According to PBE, Ni2BeSi in Fm-3m has a formation energy from the elements of -0.52 eV per atom.

At the HSE06 level, cubic RaTiF6 in Fm-3m shows a formation energy from the elements of -3.79 eV per atom.

At the PBE level, tetragonal Zr4OsIr2Cl2 in P-4m2 shows a formation energy from the elements of -0.99 eV per atom.

According to r2SCAN, TlBiSnS4 in Pmma has a formation energy from the elements of -0.47 eV per atom.

According to r2SCAN, orthorhombic Y2Ni2In in Immm has a formation energy from the elements of -0.49 eV per atom.

As measured, RbClO4 (Pnma) has a formation enthalpy of -437.2 kJ/mol (298.15 K, evaluated thermochemical table). At the r2SCAN level, cubic rubidium perchlorate shows a formation energy from the elements of -0.69 eV per atom.

At the PBE0 level, hexagonal Pb2CdF6 in P-62m shows a formation energy from the elements of -2.33 eV per atom.

At the r2SCAN level, tetragonal Rb2NaVO4 in I-4 shows a formation energy from the elements of -2.33 eV per atom.

According to PBE, CsCr2F6 in Fd-3m has a formation energy from the elements of -2.63 eV per atom.

According to r2SCAN, delafossite silver aluminate in R-3m has a formation energy from the elements of -2.17 eV per atom.

At the r2SCAN level, KLiS in P63/mmc shows a formation energy from the elements of -1.38 eV per atom.

At the PBEsol level, TlSe-type thallium indium ditelluride shows a formation energy from the elements of -0.33 eV per atom.

According to HSE06, tetragonal BaSrScNbO6 in P42/m has a formation energy from the elements of -3.23 eV per atom.

At the PBE level, rhombohedral As5O6F3 in R3 shows a formation energy from the elements of -1.45 eV per atom.

At the r2SCAN level, TiCuBe in Imma shows a formation energy from the elements of -0.19 eV per atom.

According to r2SCAN+rVV10, BC8N in Pc has a formation energy from the elements of -0.25 eV per atom.

At the rev-vdW-DF2 level, rhombohedral SmSI in R-3m shows a formation energy from the elements of -1.86 eV per atom.

At the r2SCAN level, tetragonal RbSrTaO4 in P4/nmm shows a formation energy from the elements of -2.98 eV per atom.

According to r2SCAN, Tl3SbS3 in R3m has a formation energy from the elements of -0.43 eV per atom.

At the PBE level, monoclinic LaPtAu in C2/m shows a formation energy from the elements of -0.94 eV per atom.

At the r2SCAN+rVV10 level, rhombohedral Li2MnI6 in R-3 shows a formation energy from the elements of -0.83 eV per atom.

At the r2SCAN+D4 level, monoclinic octasulfur monoxide in Cm shows a formation energy from the elements of -0.10 eV per atom.

At the r2SCAN+D4 level, rhombohedral H3PO in R3m shows a formation energy from the elements of -0.57 eV per atom.

According to r2SCAN+U, monoclinic MnVF7 in C2/m has a formation energy from the elements of -2.87 eV per atom.

According to r2SCAN+rVV10, orthorhombic HgZn2Cl6 in C222 has a formation energy from the elements of -1.20 eV per atom.

At the r2SCAN+U level, NaV3(SO4)2(OH)6 in R-3m shows a formation energy from the elements of -1.80 eV per atom.

At the r2SCAN+rVV10 level, monoclinic K2BaPtSe5 in P21/m (no spin) shows a formation energy from the elements of -1.12 eV per atom.

At the r2SCAN level, hexagonal CsZnH3 in P63/mmc shows a formation energy from the elements of -0.16 eV per atom.

According to r2SCAN, monoclinic Tl3CuBr5 in C2/c has a formation energy from the elements of -0.77 eV per atom.

According to PBE, monoclinic Ta5Cu3Si4 in Cm has a formation energy from the elements of -0.40 eV per atom.

According to r2SCAN+U+rVV10, triclinic Mo3O3Cl11 in P1 has a formation energy from the elements of -1.09 eV per atom.

According to r2SCAN, Y3TiBi5 in P63/mcm has a formation energy from the elements of -0.72 eV per atom.